Relaxed structures from a DFT study of interstitial Pd in MoSe2 (P63/mmc)

They can include metastable forms and reference structures, such as a clean host or a free molecule. Learned potentials proposed many of the starting structures, and made any amorphous part.

A periodic cell (Mo18PdSe36, charge +2), relaxed in r2SCAN+rVV10:
55
Lattice="9.916 0 0 4.958 8.5875 0 0 0 13.0926" pbc="T T T"
Pd 3.299 1.871 0.471
Se 1.523 0.841 1.72
Se 5.088 0.852 1.719
Se 8.264 0.918 1.718
Se 6.617 3.783 1.72
Se 9.918 3.783 1.717
Se 3.315 3.925 1.719
Se 4.96 6.641 1.715
Se 8.267 6.642 1.718
Se 11.577 6.646 1.71
Mo 3.296 1.865 3.296
Mo 6.626 1.876 3.384
Mo 9.887 1.874 3.383
Mo 4.973 4.744 3.383
Mo 8.262 4.734 3.369
Mo 11.55 4.75 3.377
Mo 6.598 7.569 3.384
Mo 9.922 7.573 3.379
Mo 13.218 7.592 3.373
Se 1.672 0.931 4.989
Se 4.931 0.931 4.987
Se 8.26 0.916 5.036
Se 3.303 3.759 4.985
Se 6.622 3.79 5.035
Se 9.914 3.791 5.03
Se 4.952 6.645 5.037
Se 8.267 6.644 5.032
Se 11.575 6.649 5.037
Se 3.306 1.907 8.079
Se 6.63 1.913 8.081
Se 9.898 1.91 8.079
Se 4.975 4.777 8.08
Se 8.264 4.768 8.109
Se 11.554 4.777 8.079
Se 6.606 7.609 8.079
Se 9.92 7.609 8.078
Se 13.222 7.628 8.102
Mo 1.621 0.938 9.707
Mo 4.997 0.935 9.708
Mo 8.267 0.963 9.75
Mo 9.925 3.816 9.749
Mo 3.308 3.863 9.711
Mo 4.967 6.677 9.748
Mo 8.267 6.693 9.748
Mo 11.567 6.678 9.746
Mo 6.611 3.817 9.751
Se 3.302 1.909 11.233
Se 6.603 1.901 11.399
Se 9.917 1.9 11.4
Se 4.948 4.774 11.401
Se 8.263 4.775 11.406
Se 11.572 4.776 11.402
Se 6.602 7.643 11.398
Se 9.919 7.641 11.4
Se 13.218 7.633 11.405

A periodic cell (Mo18PdSe36), relaxed in r2SCAN+rVV10:
55
Lattice="9.916 0 0 4.958 8.5875 0 0 0 13.0926" pbc="T T T"
Pd 3.284 1.893 0.474
Se 1.493 0.866 1.691
Se 5.107 0.886 1.691
Se 8.261 0.961 1.712
Se 6.62 3.824 1.71
Se 9.915 3.821 1.707
Se 3.318 3.978 1.689
Se 4.959 6.676 1.711
Se 8.265 6.679 1.706
Se 11.572 6.681 1.707
Mo 3.298 1.902 3.285
Mo 6.631 1.923 3.384
Mo 9.885 1.919 3.384
Mo 4.979 4.78 3.382
Mo 8.267 4.774 3.365
Mo 11.55 4.783 3.374
Mo 6.603 7.601 3.381
Mo 9.919 7.609 3.373
Mo 13.218 7.63 3.37
Se 8.26 0.949 5.042
Se 1.68 0.97 4.981
Se 4.929 0.97 4.979
Se 3.305 3.783 4.979
Se 6.627 3.827 5.036
Se 9.914 3.824 5.033
Se 4.952 6.679 5.041
Se 8.268 6.678 5.031
Se 11.572 6.681 5.036
Se 3.306 1.908 8.068
Se 6.63 1.917 8.075
Se 9.896 1.914 8.074
Se 4.976 4.781 8.075
Se 8.265 4.771 8.105
Se 11.551 4.782 8.074
Se 6.606 7.611 8.073
Se 9.918 7.613 8.073
Se 13.221 7.632 8.102
Mo 1.622 0.935 9.701
Mo 4.995 0.935 9.704
Mo 9.927 3.814 9.75
Mo 3.308 3.859 9.705
Mo 8.266 6.691 9.749
Mo 11.564 6.677 9.748
Mo 8.266 0.963 9.751
Mo 6.61 3.816 9.751
Mo 4.968 6.677 9.75
Se 3.302 1.906 11.242
Se 6.6 1.899 11.402
Se 9.926 1.897 11.401
Se 4.948 4.765 11.402
Se 8.265 4.77 11.41
Se 11.578 4.767 11.402
Se 6.608 7.645 11.402
Se 9.919 7.641 11.403
Se 13.219 7.63 11.407

A periodic cell (Mo18PdSe36, charge +1, atomic moments summing to 0.9 μB), relaxed in r2SCAN+rVV10:
55
Lattice="9.916 0 0 4.958 8.5875 0 0 0 13.0926" pbc="T T T"
Pd 3.295 1.867 0.472
Se 1.513 0.839 1.711
Se 5.094 0.852 1.71
Se 8.263 0.921 1.715
Se 6.617 3.785 1.716
Se 9.917 3.784 1.713
Se 3.315 3.932 1.71
Se 4.959 6.641 1.713
Se 8.266 6.643 1.712
Se 11.575 6.646 1.708
Mo 3.297 1.865 3.293
Mo 6.629 1.88 3.383
Mo 9.886 1.877 3.383
Mo 4.975 4.745 3.382
Mo 8.264 4.735 3.366
Mo 11.55 4.749 3.376
Mo 6.6 7.568 3.382
Mo 9.92 7.572 3.376
Mo 13.218 7.593 3.371
Se 1.674 0.931 4.987
Se 4.932 0.931 4.985
Se 8.26 0.914 5.04
Se 3.304 3.754 4.984
Se 6.624 3.79 5.036
Se 9.914 3.788 5.032
Se 4.952 6.644 5.04
Se 8.267 6.641 5.033
Se 11.574 6.647 5.037
Se 3.306 1.908 8.077
Se 6.63 1.916 8.079
Se 9.897 1.913 8.079
Se 4.975 4.779 8.08
Se 8.264 4.77 8.109
Se 11.553 4.779 8.079
Se 6.606 7.611 8.078
Se 9.919 7.611 8.077
Se 13.221 7.63 8.104
Mo 1.62 0.936 9.707
Mo 4.997 0.935 9.709
Mo 3.308 3.862 9.712
Mo 11.565 6.678 9.75
Mo 8.266 0.963 9.753
Mo 6.61 3.817 9.754
Mo 9.925 3.815 9.753
Mo 4.967 6.677 9.753
Mo 8.266 6.692 9.752
Se 3.302 1.907 11.237
Se 6.602 1.9 11.404
Se 9.921 1.899 11.403
Se 4.948 4.77 11.405
Se 8.264 4.773 11.411
Se 11.574 4.772 11.406
Se 6.604 7.644 11.403
Se 9.919 7.641 11.404
Se 13.218 7.632 11.409

A periodic cell (Mo18PdSe36, charge +1, atomic moments summing to 0.9 μB), relaxed in r2SCAN+rVV10:
55
Lattice="9.916 0 0 4.958 8.5875 0 0 0 13.0926" pbc="T T T"
Pd 11.58 2.922 0.077
Se 1.654 1.067 1.796
Se 4.947 1.066 1.755
Se 8.261 1.062 1.754
Se 3.318 3.939 1.801
Se 6.602 3.926 1.761
Se 9.918 3.931 1.786
Se 4.952 6.777 1.759
Se 8.256 6.78 1.752
Se 11.564 6.778 1.755
Mo 3.308 2.01 3.441
Mo 6.602 2.01 3.411
Mo 9.896 2.009 3.436
Mo 4.966 4.88 3.436
Mo 8.241 4.877 3.421
Mo 11.561 4.879 3.44
Mo 6.6 7.712 3.417
Mo 9.905 7.735 3.407
Mo 13.213 7.735 3.411
Se 1.645 1.046 5.076
Se 4.963 1.05 5.075
Se 8.248 1.053 5.075
Se 3.307 3.927 5.091
Se 6.61 3.915 5.081
Se 9.901 3.925 5.083
Se 4.951 6.788 5.081
Se 8.257 6.782 5.074
Se 11.559 6.796 5.072
Se 3.343 1.924 8.163
Se 6.634 1.935 8.165
Se 9.936 1.923 8.155
Se 4.996 4.797 8.17
Se 8.28 4.8 8.171
Se 11.599 4.804 8.169
Se 6.642 7.641 8.174
Se 13.25 7.649 8.165
Se 9.944 7.655 8.172
Mo 1.683 0.971 9.806
Mo 5.003 0.973 9.824
Mo 8.277 0.969 9.81
Mo 3.347 3.841 9.81
Mo 6.642 3.84 9.835
Mo 9.935 3.84 9.804
Mo 4.988 6.703 9.835
Mo 8.297 6.702 9.839
Mo 11.601 6.725 9.829
Se 9.925 1.911 11.444
Se 3.326 1.919 11.459
Se 6.641 1.924 11.485
Se 4.982 4.787 11.491
Se 8.297 4.784 11.491
Se 11.59 4.782 11.45
Se 6.637 7.659 11.49
Se 9.945 7.658 11.493
Se 13.249 7.661 11.487

A periodic cell (Mo38PdSe76, charge +2), relaxed in r2SCAN+rVV10:
115
Lattice="-11.5687 -8.5875 0 -13.2214 5.725 0 -6.6107 0 -13.0926" pbc="T T T"
Pd -28.096 -0.957 -12.622
Se -16.665 -7.727 -11.403
Se -24.771 -4.811 -11.414
Se -21.483 -4.785 -11.417
Se -18.182 -4.779 -11.411
Se -14.87 -4.618 -11.395
Se -26.302 -2 -11.398
Se -23.104 -1.926 -11.412
Se -19.825 -1.918 -11.415
Se -16.538 -1.889 -11.412
Se -13.204 -1.891 -11.411
Se -9.918 -1.921 -11.414
Se -24.783 0.945 -11.405
Se -21.487 0.934 -11.415
Se -18.186 0.946 -11.416
Se -14.873 0.943 -11.416
Se -11.568 0.941 -11.418
Se -8.296 0.94 -11.416
Se -19.853 3.777 -11.416
Se -16.527 3.799 -11.412
Mo -18.217 -6.684 -9.751
Mo -14.873 -6.692 -9.821
Mo -23.132 -3.835 -9.755
Mo -19.83 -3.828 -9.758
Mo -21.474 -0.971 -9.75
Mo -18.182 -0.955 -9.752
Mo -14.873 -0.96 -9.754
Mo -8.269 -0.969 -9.756
Mo -23.137 1.893 -9.754
Mo -19.841 1.889 -9.753
Mo -16.529 1.897 -9.76
Mo -13.216 1.886 -9.753
Mo -9.926 1.895 -9.754
Mo -18.195 4.721 -9.75
Mo -26.43 -3.866 -9.749
Mo -16.55 -3.798 -9.746
Mo -13.196 -3.798 -9.742
Mo -24.753 -0.963 -9.744
Mo -11.563 -0.956 -9.749
Se -16.518 -7.641 -8.138
Se -21.482 -4.784 -8.099
Se -18.188 -4.781 -8.089
Se -14.875 -4.799 -8.132
Se -11.56 -4.78 -8.086
Se -26.458 -1.916 -8.134
Se -23.122 -1.93 -8.09
Se -19.827 -1.923 -8.095
Se -16.529 -1.904 -8.09
Se -13.217 -1.903 -8.087
Se -9.914 -1.921 -8.097
Se -21.487 0.938 -8.094
Se -18.182 0.948 -8.098
Se -14.878 0.944 -8.098
Se -11.569 0.944 -8.09
Se -8.28 0.938 -8.091
Se -19.847 3.795 -8.091
Se -16.53 3.793 -8.09
Se -13.213 3.79 -8.091
Se -11.613 -6.647 -4.97
Se -23.155 -3.831 -4.971
Se -19.819 -3.83 -4.971
Se -9.946 -3.758 -4.969
Se -21.486 -0.929 -4.994
Se -18.138 -0.922 -4.972
Se -19.805 1.966 -4.972
Se -18.176 -6.666 -4.92
Se -14.888 -6.651 -4.917
Se -16.517 -3.797 -4.924
Se -13.234 -3.783 -4.921
Se -14.86 -0.929 -4.92
Se -11.578 -0.919 -4.918
Se -8.265 -0.918 -4.922
Se -4.952 -0.917 -4.921
Se -16.516 1.939 -4.924
Se -13.227 1.921 -4.919
Se -9.92 1.92 -4.921
Se -14.885 4.792 -4.926
Mo -8.265 -4.695 -3.356
Mo -23.184 -1.91 -3.355
Mo -19.79 -1.909 -3.356
Mo -13.231 -7.606 -3.274
Mo -18.181 -4.753 -3.276
Mo -21.488 -4.741 -3.292
Mo -14.875 -4.749 -3.257
Mo -11.568 -4.749 -3.291
Mo -16.52 -1.881 -3.276
Mo -13.219 -1.882 -3.255
Mo -9.924 -1.879 -3.273
Mo -6.607 -1.879 -3.276
Mo -18.185 0.977 -3.295
Mo -14.877 0.974 -3.259
Mo -11.575 0.981 -3.255
Mo -8.263 0.982 -3.259
Mo -4.961 0.98 -3.254
Mo -16.531 3.843 -3.262
Mo -13.226 3.834 -3.276
Se -21.488 -0.93 -1.848
Se -14.874 -6.656 -1.598
Se -11.559 -6.667 -1.645
Se -23.145 -3.776 -1.646
Se -19.833 -3.774 -1.647
Se -16.535 -3.789 -1.611
Se -13.209 -3.802 -1.608
Se -9.902 -3.801 -1.646
Se -6.629 -3.801 -1.646
Se -18.196 -0.939 -1.647
Se -14.88 -0.934 -1.599
Se -11.566 -0.93 -1.598
Se -8.265 -0.934 -1.61
Se -4.964 -0.934 -1.601
Se -16.547 1.924 -1.612
Se -13.231 1.937 -1.601
Se -6.616 1.939 -1.599
Se -9.919 1.951 -1.61
Se -14.875 4.796 -1.611

A periodic cell (Mo38PdSe76, charge +1, atomic moments summing to 0.9 μB), relaxed in r2SCAN+rVV10:
115
Lattice="-11.5687 -8.5875 0 -13.2214 5.725 0 -6.6107 0 -13.0926" pbc="T T T"
Pd -28.099 -0.96 -12.616
Se -16.671 -7.729 -11.396
Se -24.776 -4.809 -11.401
Se -21.486 -4.783 -11.402
Se -18.186 -4.779 -11.399
Se -14.872 -4.615 -11.392
Se -26.3 -2.003 -11.393
Se -23.109 -1.924 -11.4
Se -19.828 -1.919 -11.402
Se -16.539 -1.895 -11.401
Se -13.205 -1.895 -11.401
Se -9.916 -1.92 -11.403
Se -24.782 0.945 -11.398
Se -21.486 0.936 -11.403
Se -18.186 0.944 -11.404
Se -14.875 0.941 -11.403
Se -11.569 0.942 -11.405
Se -8.293 0.943 -11.403
Se -19.849 3.78 -11.404
Se -16.528 3.797 -11.4
Mo -14.873 -6.691 -9.812
Mo -18.216 -6.681 -9.733
Mo -26.434 -3.866 -9.732
Mo -23.135 -3.833 -9.74
Mo -19.831 -3.828 -9.742
Mo -16.552 -3.801 -9.731
Mo -13.194 -3.8 -9.729
Mo -24.754 -0.958 -9.729
Mo -21.475 -0.97 -9.737
Mo -18.181 -0.957 -9.739
Mo -14.872 -0.963 -9.742
Mo -11.563 -0.957 -9.738
Mo -8.267 -0.967 -9.743
Mo -23.136 1.896 -9.742
Mo -19.84 1.891 -9.74
Mo -16.529 1.896 -9.745
Mo -13.217 1.887 -9.739
Mo -9.926 1.896 -9.739
Mo -18.191 4.722 -9.732
Se -16.511 -7.637 -8.123
Se -21.484 -4.783 -8.083
Se -18.188 -4.779 -8.072
Se -14.874 -4.802 -8.122
Se -11.558 -4.777 -8.072
Se -26.461 -1.913 -8.123
Se -23.124 -1.928 -8.075
Se -19.828 -1.921 -8.081
Se -16.528 -1.907 -8.076
Se -13.216 -1.906 -8.074
Se -9.913 -1.92 -8.086
Se -21.486 0.94 -8.082
Se -18.182 0.946 -8.084
Se -14.878 0.94 -8.085
Se -11.569 0.942 -8.077
Se -8.278 0.938 -8.076
Se -19.845 3.796 -8.076
Se -16.529 3.792 -8.073
Se -13.214 3.791 -8.075
Se -11.609 -6.65 -4.982
Se -23.152 -3.832 -4.983
Se -19.82 -3.831 -4.982
Se -9.943 -3.763 -4.98
Se -21.485 -0.931 -5.001
Se -18.141 -0.925 -4.982
Se -19.807 1.96 -4.982
Se -18.175 -6.667 -4.934
Se -14.885 -6.655 -4.931
Se -16.517 -3.799 -4.937
Se -13.231 -3.786 -4.935
Se -14.862 -0.931 -4.932
Se -11.575 -0.922 -4.931
Se -8.264 -0.921 -4.934
Se -4.953 -0.922 -4.934
Se -16.517 1.934 -4.935
Se -13.227 1.92 -4.932
Se -9.919 1.92 -4.934
Se -14.883 4.789 -4.937
Mo -8.264 -4.7 -3.363
Mo -23.181 -1.911 -3.364
Mo -19.791 -1.911 -3.363
Mo -13.228 -7.609 -3.286
Mo -18.18 -4.755 -3.288
Mo -14.873 -4.751 -3.272
Mo -11.565 -4.752 -3.303
Mo -21.486 -4.743 -3.303
Mo -16.521 -1.884 -3.286
Mo -13.218 -1.885 -3.269
Mo -9.922 -1.882 -3.284
Mo -6.606 -1.883 -3.286
Mo -18.185 0.973 -3.303
Mo -14.876 0.972 -3.27
Mo -11.573 0.979 -3.268
Mo -8.263 0.98 -3.272
Mo -4.959 0.977 -3.268
Mo -16.53 3.839 -3.274
Mo -13.224 3.833 -3.287
Se -21.486 -0.932 -1.843
Se -11.556 -6.667 -1.654
Se -23.141 -3.777 -1.655
Se -19.832 -3.777 -1.655
Se -9.901 -3.804 -1.654
Se -6.627 -3.804 -1.654
Se -18.194 -0.942 -1.655
Se -14.871 -6.658 -1.61
Se -16.531 -3.793 -1.621
Se -13.208 -3.804 -1.62
Se -14.877 -0.937 -1.61
Se -11.564 -0.931 -1.609
Se -8.263 -0.935 -1.62
Se -4.962 -0.935 -1.612
Se -16.543 1.923 -1.621
Se -13.227 1.935 -1.611
Se -9.917 1.949 -1.62
Se -6.613 1.936 -1.611
Se -14.873 4.794 -1.621

A periodic cell (Mo38PdSe76), relaxed in r2SCAN+rVV10:
115
Lattice="-11.5687 -8.5875 0 -13.2214 5.725 0 -6.6107 0 -13.0926" pbc="T T T"
Pd -28.102 -0.955 -12.612
Se -16.683 -7.725 -11.415
Se -24.782 -4.793 -11.402
Se -21.488 -4.769 -11.404
Se -18.186 -4.767 -11.404
Se -14.873 -4.593 -11.414
Se -26.291 -1.997 -11.413
Se -23.117 -1.907 -11.401
Se -19.829 -1.906 -11.405
Se -16.538 -1.891 -11.403
Se -13.205 -1.891 -11.403
Se -9.914 -1.906 -11.404
Se -24.783 0.958 -11.402
Se -21.485 0.951 -11.404
Se -18.183 0.956 -11.406
Se -14.874 0.951 -11.404
Se -11.568 0.955 -11.407
Se -8.287 0.959 -11.403
Se -19.842 3.797 -11.403
Se -16.529 3.809 -11.403
Mo -14.875 -6.68 -9.819
Mo -18.214 -6.665 -9.73
Mo -26.438 -3.854 -9.73
Mo -23.139 -3.818 -9.743
Mo -19.834 -3.814 -9.745
Mo -16.555 -3.794 -9.73
Mo -13.192 -3.792 -9.729
Mo -21.477 -0.956 -9.74
Mo -14.872 -0.954 -9.744
Mo -8.264 -0.953 -9.744
Mo -24.757 -0.941 -9.728
Mo -18.18 -0.947 -9.742
Mo -11.564 -0.945 -9.741
Mo -23.134 1.91 -9.744
Mo -19.837 1.903 -9.741
Mo -16.528 1.905 -9.745
Mo -13.217 1.9 -9.741
Mo -9.926 1.909 -9.741
Mo -18.186 4.734 -9.729
Se -16.505 -7.62 -8.126
Se -21.485 -4.768 -8.087
Se -18.189 -4.764 -8.073
Se -14.874 -4.797 -8.126
Se -11.557 -4.763 -8.071
Se -26.467 -1.896 -8.127
Se -23.126 -1.914 -8.075
Se -19.827 -1.908 -8.083
Se -16.527 -1.897 -8.077
Se -13.215 -1.895 -8.075
Se -9.913 -1.906 -8.087
Se -21.485 0.953 -8.083
Se -18.18 0.956 -8.084
Se -14.875 0.951 -8.087
Se -11.569 0.956 -8.078
Se -8.276 0.953 -8.076
Se -19.842 3.809 -8.075
Se -16.528 3.803 -8.071
Se -13.215 3.805 -8.075
Se -11.61 -6.672 -4.985
Se -23.15 -3.856 -4.984
Se -19.82 -3.856 -4.982
Se -9.942 -3.785 -4.983
Se -21.483 -0.954 -5.008
Se -18.14 -0.948 -4.983
Se -19.804 1.938 -4.985
Se -18.174 -6.692 -4.931
Se -14.885 -6.678 -4.93
Se -16.518 -3.823 -4.935
Se -13.233 -3.809 -4.935
Se -14.862 -0.953 -4.928
Se -11.575 -0.945 -4.928
Se -8.263 -0.945 -4.933
Se -4.951 -0.945 -4.932
Se -16.514 1.912 -4.933
Se -13.226 1.896 -4.929
Se -9.918 1.894 -4.932
Se -14.882 4.766 -4.936
Mo -8.262 -4.725 -3.369
Mo -23.176 -1.931 -3.37
Mo -19.793 -1.931 -3.367
Mo -13.226 -7.631 -3.286
Mo -21.485 -4.766 -3.303
Mo -18.179 -4.778 -3.285
Mo -14.872 -4.774 -3.269
Mo -11.564 -4.774 -3.305
Mo -16.521 -1.907 -3.285
Mo -13.218 -1.908 -3.266
Mo -9.92 -1.905 -3.284
Mo -6.605 -1.906 -3.286
Mo -14.874 0.95 -3.265
Mo -18.184 0.95 -3.304
Mo -11.571 0.955 -3.265
Mo -8.261 0.956 -3.269
Mo -4.957 0.954 -3.264
Mo -16.528 3.816 -3.272
Mo -13.221 3.811 -3.285
Se -21.485 -0.953 -1.837
Se -11.549 -6.688 -1.656
Se -23.135 -3.794 -1.656
Se -19.833 -3.796 -1.655
Se -9.898 -3.83 -1.655
Se -6.628 -3.83 -1.655
Se -18.197 -0.964 -1.654
Se -14.867 -6.681 -1.608
Se -16.53 -3.815 -1.619
Se -13.204 -3.828 -1.618
Se -14.877 -0.96 -1.607
Se -11.562 -0.955 -1.607
Se -8.262 -0.959 -1.618
Se -4.961 -0.959 -1.609
Se -16.543 1.9 -1.618
Se -13.224 1.914 -1.607
Se -9.915 1.927 -1.617
Se -6.611 1.914 -1.608
Se -14.869 4.773 -1.619

A periodic cell (Mo18PdSe36), relaxed in r2SCAN+rVV10:
55
Lattice="9.916 0 0 4.958 8.5875 0 0 0 13.0926" pbc="T T T"
Se 1.641 0.956 1.594
Se 4.941 0.95 1.591
Se 8.246 0.957 1.595
Se 3.284 3.818 1.592
Se 6.608 3.823 1.586
Se 9.905 3.828 1.606
Se 4.943 6.677 1.596
Se 8.258 6.678 1.606
Se 11.55 6.677 1.609
Mo 3.3 1.911 3.239
Mo 6.578 1.913 3.234
Mo 9.899 1.912 3.244
Mo 4.941 4.749 3.233
Mo 6.599 7.627 3.245
Mo 13.201 7.629 3.248
Mo 8.248 4.768 3.264
Mo 11.555 4.768 3.267
Mo 9.901 7.633 3.267
Se 1.65 0.962 4.896
Se 4.947 0.963 4.913
Se 8.237 0.969 4.894
Se 3.302 3.814 4.912
Se 6.594 3.815 4.91
Se 9.904 3.812 4.923
Se 4.949 6.659 4.893
Se 8.246 6.683 4.923
Se 11.563 6.684 4.926
Pd 14.857 8.583 6.601
Se 3.309 1.91 8.28
Se 6.624 1.912 8.282
Se 9.923 1.932 8.311
Se 4.966 4.784 8.283
Se 8.275 4.779 8.296
Se 11.569 4.779 8.292
Se 6.633 7.627 8.31
Se 9.924 7.63 8.293
Se 13.217 7.632 8.315
Mo 4.97 0.96 9.939
Mo 3.315 3.826 9.938
Mo 6.621 3.825 9.942
Mo 1.669 0.965 9.958
Mo 8.27 0.969 9.961
Mo 9.93 3.843 9.971
Mo 4.972 6.682 9.963
Mo 8.291 6.682 9.97
Mo 11.568 6.681 9.967
Se 3.322 1.916 11.597
Se 6.611 1.917 11.601
Se 9.927 1.918 11.61
Se 4.965 4.766 11.6
Se 8.262 4.77 11.617
Se 11.585 4.773 11.614
Se 6.625 7.638 11.612
Se 9.928 7.642 11.615
Se 13.228 7.638 11.611

A periodic cell (Mo18PdSe36, charge +2), relaxed in HSE06:
55
Lattice="9.916 0 0 4.958 8.5875 0 0 0 13.0926" pbc="T T T"
Pd 3.301 1.874 0.474
Se 1.529 0.845 1.739
Se 5.082 0.853 1.739
Se 8.263 0.917 1.735
Se 6.615 3.781 1.737
Se 9.918 3.782 1.736
Se 3.314 3.92 1.74
Se 4.959 6.642 1.733
Se 8.267 6.642 1.736
Se 11.577 6.647 1.726
Mo 3.296 1.864 3.278
Mo 6.624 1.872 3.374
Mo 9.888 1.87 3.374
Mo 4.969 4.744 3.373
Mo 8.26 4.733 3.36
Mo 11.551 4.751 3.368
Mo 6.596 7.572 3.374
Mo 9.924 7.574 3.37
Mo 13.217 7.591 3.367
Se 1.673 0.931 4.965
Se 4.929 0.931 4.963
Se 8.259 0.916 5.009
Se 3.302 3.757 4.959
Se 6.62 3.789 5.006
Se 9.913 3.789 5.003
Se 4.952 6.643 5.01
Se 8.266 6.642 5.003
Se 11.573 6.647 5.011
Se 3.307 1.907 8.104
Se 6.63 1.913 8.107
Se 9.9 1.911 8.106
Se 4.975 4.778 8.107
Se 8.266 4.769 8.134
Se 11.556 4.778 8.105
Se 6.606 7.611 8.105
Se 9.921 7.611 8.104
Se 13.222 7.63 8.13
Mo 1.625 0.94 9.719
Mo 4.995 0.937 9.719
Mo 3.309 3.86 9.722
Mo 8.268 0.965 9.755
Mo 6.611 3.818 9.758
Mo 9.927 3.816 9.756
Mo 4.969 6.677 9.754
Mo 8.268 6.694 9.755
Mo 11.566 6.678 9.752
Se 3.303 1.908 11.23
Se 6.604 1.9 11.382
Se 9.916 1.9 11.383
Se 4.949 4.775 11.383
Se 8.263 4.775 11.386
Se 11.573 4.777 11.385
Se 6.601 7.642 11.381
Se 9.92 7.641 11.383
Se 13.218 7.633 11.384

A periodic cell (Mo18PdSe36, charge +1, net moment 1 μB), relaxed in HSE06:
55
Lattice="9.916 0 0 4.958 8.5875 0 0 0 13.0926" pbc="T T T"
Pd 3.296 1.869 0.472
Se 1.519 0.843 1.733
Se 5.088 0.853 1.733
Se 8.262 0.92 1.734
Se 6.616 3.784 1.735
Se 9.916 3.784 1.733
Se 3.313 3.926 1.734
Se 4.958 6.642 1.732
Se 8.265 6.643 1.733
Se 11.574 6.647 1.727
Mo 3.296 1.864 3.278
Mo 6.627 1.877 3.377
Mo 9.886 1.874 3.377
Mo 4.971 4.745 3.376
Mo 8.262 4.734 3.361
Mo 11.551 4.75 3.371
Mo 6.598 7.569 3.375
Mo 9.921 7.573 3.37
Mo 13.217 7.593 3.368
Se 1.676 0.931 4.965
Se 4.93 0.931 4.963
Se 8.26 0.913 5.015
Se 3.303 3.751 4.961
Se 6.623 3.788 5.009
Se 9.913 3.788 5.007
Se 4.952 6.642 5.014
Se 8.267 6.64 5.006
Se 11.573 6.645 5.013
Se 3.306 1.909 8.101
Se 6.631 1.917 8.104
Se 9.897 1.913 8.103
Se 4.976 4.781 8.104
Se 8.265 4.771 8.133
Se 11.554 4.781 8.102
Se 6.606 7.612 8.102
Se 9.92 7.612 8.101
Se 13.221 7.631 8.13
Mo 1.623 0.938 9.715
Mo 4.997 0.937 9.716
Mo 3.309 3.861 9.718
Mo 8.267 0.966 9.756
Mo 6.61 3.817 9.758
Mo 9.929 3.815 9.756
Mo 4.969 6.677 9.755
Mo 8.267 6.694 9.755
Mo 11.564 6.677 9.753
Se 3.303 1.907 11.231
Se 6.604 1.9 11.384
Se 9.921 1.898 11.384
Se 4.948 4.771 11.386
Se 8.265 4.773 11.388
Se 11.576 4.772 11.387
Se 6.604 7.643 11.384
Se 9.921 7.641 11.385
Se 13.219 7.632 11.387

A periodic cell (Mo18PdSe36), relaxed in HSE06:
55
Lattice="9.916 0 0 4.958 8.5875 0 0 0 13.0926" pbc="T T T"
Pd 3.286 1.893 0.477
Se 1.496 0.868 1.713
Se 5.102 0.887 1.713
Se 8.26 0.96 1.735
Se 6.619 3.823 1.735
Se 9.915 3.82 1.732
Se 3.316 3.973 1.712
Se 4.958 6.675 1.734
Se 8.264 6.68 1.732
Se 11.572 6.681 1.731
Mo 3.296 1.901 3.273
Mo 6.628 1.92 3.383
Mo 9.885 1.916 3.383
Mo 4.976 4.779 3.382
Mo 8.266 4.773 3.366
Mo 11.551 4.782 3.374
Mo 6.601 7.603 3.381
Mo 9.919 7.61 3.374
Mo 13.217 7.63 3.371
Se 8.26 0.95 5.02
Se 1.682 0.972 4.959
Se 4.925 0.973 4.957
Se 3.304 3.778 4.957
Se 6.626 3.827 5.014
Se 9.913 3.824 5.01
Se 4.952 6.678 5.018
Se 8.267 6.677 5.009
Se 11.571 6.68 5.014
Se 3.306 1.909 8.089
Se 6.63 1.917 8.096
Se 9.896 1.914 8.095
Se 4.976 4.782 8.096
Se 8.265 4.772 8.127
Se 11.552 4.782 8.095
Se 6.606 7.613 8.095
Se 9.919 7.613 8.094
Se 13.221 7.632 8.125
Mo 1.627 0.939 9.704
Mo 4.993 0.939 9.706
Mo 8.267 0.965 9.749
Mo 6.61 3.816 9.749
Mo 9.929 3.814 9.749
Mo 3.309 3.856 9.706
Mo 4.97 6.677 9.749
Mo 8.267 6.693 9.748
Mo 11.563 6.676 9.746
Se 3.303 1.906 11.239
Se 6.601 1.899 11.379
Se 9.927 1.897 11.378
Se 4.947 4.765 11.379
Se 8.265 4.771 11.383
Se 11.58 4.767 11.379
Se 6.608 7.646 11.379
Se 9.919 7.643 11.379
Se 13.22 7.63 11.381

A periodic cell (Mo18PdSe36, charge +2), relaxed in DD-RSH-CAM:
55
Lattice="9.916 0 0 4.958 8.5875 0 0 0 13.0926" pbc="T T T"
Pd 3.3 1.873 0.47
Se 1.527 0.844 1.74
Se 5.083 0.853 1.741
Se 8.263 0.917 1.736
Se 6.616 3.782 1.738
Se 9.918 3.782 1.737
Se 3.314 3.921 1.741
Se 4.959 6.641 1.734
Se 8.267 6.642 1.737
Se 11.577 6.646 1.727
Mo 3.295 1.864 3.279
Mo 6.624 1.873 3.377
Mo 9.888 1.871 3.376
Mo 4.97 4.744 3.376
Mo 8.261 4.733 3.363
Mo 11.551 4.75 3.371
Mo 6.596 7.571 3.377
Mo 9.923 7.574 3.372
Mo 13.217 7.591 3.369
Se 1.674 0.932 4.966
Se 4.928 0.932 4.965
Se 8.259 0.916 5.011
Se 3.302 3.757 4.96
Se 6.621 3.789 5.009
Se 9.913 3.79 5.006
Se 4.952 6.644 5.012
Se 8.267 6.642 5.006
Se 11.573 6.648 5.013
Se 3.307 1.907 8.101
Se 6.63 1.913 8.105
Se 9.899 1.91 8.104
Se 4.975 4.778 8.104
Se 8.266 4.768 8.133
Se 11.556 4.777 8.103
Se 6.606 7.61 8.104
Se 9.92 7.61 8.102
Se 13.222 7.629 8.128
Mo 1.626 0.941 9.716
Mo 4.995 0.937 9.716
Mo 3.309 3.86 9.719
Mo 8.268 0.965 9.754
Mo 6.611 3.818 9.757
Mo 9.927 3.816 9.755
Mo 4.969 6.678 9.752
Mo 8.268 6.695 9.754
Mo 11.566 6.678 9.75
Se 3.303 1.909 11.226
Se 6.604 1.901 11.381
Se 9.916 1.9 11.382
Se 4.948 4.775 11.383
Se 8.263 4.775 11.385
Se 11.572 4.777 11.384
Se 6.601 7.643 11.38
Se 9.92 7.641 11.382
Se 13.218 7.633 11.384
